First-principles data

| crystal | space group | case | expt. | functional | result |
|---|---|---|---|---|---|
| GaNi2Na | P63/mmc | - | - | r2SCAN | formation energy -0.02 eV/atom |
| MnCu2Ba2O2Se2 | I4/mmm | - | - | HSE06 | density of states within about 0.2 eV of the Fermi level 0.026 states/eV per atom; spin polarisation near the Fermi level 9.17 %; largest spin moment on one atom 4.195 μB |
| Ca2AuO2Cl | R-3m | -1% biaxial strain in the (0001) plane | - | PBEsol | mean electron effective mass 0.53 m_e |
| ordered CdPbSe1.5Te0.5 | P3m1 | - | - | PBE0 | onset of strong absorption (10 per μm) 2.800 eV; reflectance at 589 nm 22.95 %; refractive index at 589 nm 2.838; extinction coefficient at 589 nm 0.040; refractive index at 193 nm 1.924; extinction coefficient at 193 nm 2.239 |
| ordered Mg0.5Zn0.5Co2S4 | F-43m | (111) plane strained biaxially by -2% | - | r2SCAN | calculated smallest direct gap 1.146 eV |
| Pt5Ni3Si4 | I-42m | I-42m site ordering, fraction of unlike pairs = 58% | - | PBEsol | density of states within about 0.4 eV of the Fermi level 0.423 states/eV per atom; energy relative to the I-42m order with 75% unlike pairs 23.19 meV/atom |
| ordered SnS0.75Se0.25 | Amm2 | same cell size and shape as Pb4S3Se | SnS0.75Se0.25 (alloy, orthorhombic, Pnma): smallest direct gap 1.2 eV (film, UV-Vis transmission) | HSE06 | calculated band gap 1.17 eV |
| VPt3Zn2 | P4/mmm | -1.6% biaxial strain in the (001) plane | - | r2SCAN | lattice constant a 2.741 Å; lattice constant c 11.17 Å; density 15.18 g/cm³; mean distance to the nearest neighbour 2.668 Å; shortest distance from Pt to its first shell of neighbours 2.666 Å; longest distance from Pt to its first shell of neighbours 2.741 Å |